Calculated properties

With r²SCAN+rVV10, we obtain for Pb2Gd2La4C [I4/mmm] an elastic shear modulus of 29 GPa and a Young's modulus (Y) of 74 GPa.
With r²SCAN+rVV10, we obtain for RbCo2Sb2 [I4/mmm] a net magnetic moment μ of 0.00 Bohr magnetons per atom.
With r²SCAN+D4, we obtain for CuF2 [Pbca] an E_form of -1.82 eV atom⁻¹. As measured, CuF2 (P21/c) has a formation enthalpy of -126.9 kcal/mol (298 K).
With DFT-r2SCAN, we obtain for Rh4SrBaAs4 [P4/mmm] an E_form of -0.91 eV atom⁻¹.
With DFT (LDA), we obtain for AlBN2 [P21/c] (compare: mixture) a calculated Eg (LDA) of 3.27 eV.
Calculations on KCuCr2O8 [C2/m] with r²SCAN+U yield a mean atomic volume of 14.4 Å^3/atom.
Calculations on TaHg2NaF6 [Fm-3m] with DFT-r2SCAN yield a mean atomic volume of 18.8 Å^3/atom.
Calculations on SnRbF3 [P31c] with DFT-r2SCAN yield a ρ of 3.52 g cm⁻³, an energy above the lowest-energy combination of other phases of 84 meV per atom and an E_coh per atom of 3.95 eV atom⁻¹.
With DFT-PBE, we obtain for Ga2Pt3Zr2 [P6_3/mmc] a ρ of 12.24 g cm⁻³, an energy above the lowest-energy combination of other phases of 50 meV per atom, an E_coh per atom of 5.83 eV atom⁻¹ and a D(EF) of 0.65 per eV per atom.
With DFT-r2SCAN, we obtain for MgAlSiN3 [Cc] a net magnetic moment μ of 0.00 Bohr magnetons per atom.
Calculations on CuTl2KO2 [Pnnm] with DFT-HSE06 yield a calculated min. direct gap of 1.18 eV.
Calculations on CoBaS2 [I-42d] with DFT-r2SCAN yield a maximum magnetic moment on an individual atom of 2.23 μ_B, a saturation magnetization of 0.00 T and an energy of the lowest non-ferromagnetic order relative to the ferromagnetic state of -94 meV per magnetic atom. When CoBaS2 (P4/nmm) is measured, the ordered moment is 3 μB (for Co, roughly, by neutron diffraction, on a powder).
With DFT-PBE, we obtain for ZrGeTe [P-3m1] a ρ of 6.12 g cm⁻³, an E_coh per atom of 4.64 eV atom⁻¹ and a D(EF) of 0.30 per eV per atom. As measured, ZrGeTe (tetragonal, P4/nmm) has a density of 7.51 g/cm³ (directly measured, not X-ray).
With DFT-PBE, we obtain for NdLaAsTe [P2_1/m] an E_form of -1.59 eV atom⁻¹.
With DFT-r2SCAN, we obtain for BiLa2 [I4/mmm] a maximum magnetic moment on an individual atom of 0.28 μ_B, a saturation magnetization of 0.11 T and a magnitude of the spin polarization at the Fermi level of 14 %.
With r²SCAN+U, we obtain for MgMoO6Se [R-3] a net magnetic moment μ of 0.00 Bohr magnetons per atom.
Calculations on M'-gadolinium tantalate with DFT-PBE yield a B0 of 136 GPa.
With DFT-PBE, we obtain for TiCu4Se4 [P-43m] a ρ of 5.65 g cm⁻³ and an E_coh per atom of 3.80 eV atom⁻¹.
With PBEsol+DMFT at 600 K with a fixed double counting, paramagnetic, we obtain for Fe2B7 [C2/m] (double counting: fixed, kelvin: 600) a charge gap of the paramagnetic DMFT solution of 0.0 eV, a ratio of the DMFT effective mass to the band mass of 1.3, an electronic specific heat coefficient γ per formula unit from dynamical mean-field theory of 8.4 mJ/(mol K²), a largest long-lived local moment along one axis in paramagnetic DMFT of 0.4 μ_B and a largest single-axis instantaneous local moment from dynamical mean-field theory of 1.72 μ_B.
Calculations on La2CsI5 [Cmcm] with HSE06+D3 yield a net magnetic moment μ of 0.00 Bohr magnetons per atom.
Calculations on PdLaKO3 [C2/m] with DFT-r2SCAN yield a net magnetic moment μ of 0.00 Bohr magnetons per atom.
Calculations on U5C2OS2 [R3m] with DFT-r2SCAN yield a calculated band gap of 0.00 eV.
Calculations on Li7Rh2Ga [Imma] with DFT-r2SCAN yield a mean atomic volume of 14.3 Å^3/atom.
With r²SCAN+rVV10, we obtain for Mn9Ba3Sb2As6 [I4mm] a ρ of 5.83 g cm⁻³, an energy above the lowest-energy combination of other phases of 35 meV per atom, an E_coh per atom of 3.85 eV atom⁻¹ and a D(EF) of 0.13 per eV per atom.